Calculations on monoclinic B$_2$O$_3$ (boron oxide) [C2] with r²SCAN+rVV10 (remark: without LO-TO splitting) yield a highest Γ-point phonon frequency of 1533 cm⁻¹.
With DFT-PBEsol, we obtain for NaLiMg2F6 [R3] (remark: without LO-TO splitting) a highest Γ-point phonon frequency of 489 cm⁻¹.
With DFT (r2SCAN), we obtain for GaBr2O4(ClO2) [P21/m] (remark: without LO-TO splitting) a highest Γ-point phonon frequency of 848 cm⁻¹.
With DFT (r2SCAN), we obtain for tetragonal NaAlSi$_3$O$_8$ [P-4] (remark: without LO-TO splitting) a highest Γ-point phonon frequency of 1133 cm⁻¹.
With DFT (r2SCAN), we obtain for triclinic Tc$_5$ZnGa$_3$Si$_6$ [P1] (remark: without LO-TO splitting) a highest Γ-point phonon frequency of 442 cm⁻¹.
Calculations on BiTaO4 [Pnna] with hybrid DFT (HSE06) (remark: without LO-TO splitting) yield a highest Γ-point phonon frequency of 915 cm⁻¹.
With DFT (r2SCAN), we obtain for triclinic Ra$_3$Ga$_3$NbSi$_2$O$_{14}$ [P1] (remark: without LO-TO splitting) a highest Γ-point phonon frequency of 1010 cm⁻¹.
With DFT (LDA), we obtain for K3TlF4 [Pm-3m] (remark: without LO-TO splitting) a highest Γ-point phonon frequency of 197 cm⁻¹.
With DFT (r2SCAN), we obtain for glaserite K$_{1.5}$Na$_{0.5}$SO$_4$ (remark: without LO-TO splitting) a highest Γ-point phonon frequency of 1208 cm⁻¹.
With hybrid DFT (HSE06), we obtain for rhombohedral KF$_3$ [R-3m] (remark: without LO-TO splitting) a highest Γ-point phonon frequency of 507 cm⁻¹.
With DFT (r2SCAN), we obtain for rhombohedral CuAs$_2$Cl [R3m] (remark: without LO-TO splitting) a highest Γ-point phonon frequency of 329 cm⁻¹.
Calculations on orthorhombic RhO(OH) (rhodium oxyhydroxide) [Pmn2$_1$] with DFT (r2SCAN) (remark: without LO-TO splitting) yield a highest Γ-point phonon frequency of 1819 cm⁻¹.
Calculations on hexagonal CaTa$_4$O$_{11}$ [P6$_3$22] with DFT (r2SCAN) (remark: without LO-TO splitting) yield a highest Γ-point phonon frequency of 904 cm⁻¹.
Calculations on triclinic Tl$_9$SbTe$_3$S$_3$ [P1] with r²SCAN+rVV10 (remark: without LO-TO splitting) yield a highest Γ-point phonon frequency of 281 cm⁻¹.
Calculations on tetragonal Cd$_2$GeSe$_4$ [I-4] with r²SCAN+rVV10 (remark: without LO-TO splitting) yield a highest Γ-point phonon frequency of 284 cm⁻¹.
With r²SCAN+rVV10, we obtain for glaserite-type thallium molybdate [P-3m1] (remark: without LO-TO splitting) a highest Γ-point phonon frequency of 913 cm⁻¹.
With DFT (r2SCAN), we obtain for hexagonal LuPO$_4$ (lutetium phosphate) [P6$_2$22] (remark: without LO-TO splitting) a highest Γ-point phonon frequency of 1141 cm⁻¹. In experiments on LuPO4 (I41/amd), the highest zone-centre phonon is 1069 cm⁻¹ (single crystal, polarized micro-Raman at room temperature).
Calculations on hexagonal NaBF$_4$ (sodium tetrafluoroborate) [P6$_2$22] with r²SCAN+rVV10 (remark: without LO-TO splitting) yield a highest Γ-point phonon frequency of 1112 cm⁻¹.
With hybrid DFT (HSE06), we obtain for orthorhombic Zr(BO$_3$)F [Pmma] (remark: without LO-TO splitting) a highest Γ-point phonon frequency of 1434 cm⁻¹.
With DFT (r2SCAN), we obtain for orthorhombic KHgScTe$_3$ [Cmcm] (remark: without LO-TO splitting) a highest Γ-point phonon frequency of 219 cm⁻¹.
Calculations on monoclinic SbBr$_2$F [Cm] with r²SCAN+rVV10 (remark: without LO-TO splitting) yield a highest Γ-point phonon frequency of 386 cm⁻¹.
With DFT (r2SCAN), we obtain for tetragonal NaMgBN$_2$ [P4/nmm] (remark: without LO-TO splitting) a highest Γ-point phonon frequency of 1852 cm⁻¹.
With DFT (r2SCAN), we obtain for scheelite-type sodium periodate (remark: without LO-TO splitting) a highest Γ-point phonon frequency of 848 cm⁻¹. Measurements on it find a highest zone-centre phonon of 847.3 cm⁻¹ (powder, 293 K, Raman).
Calculations on orthorhombic PbYCuS$_3$ [Cmcm] with r²SCAN+rVV10 (remark: without LO-TO splitting) yield a highest Γ-point phonon frequency of 305 cm⁻¹.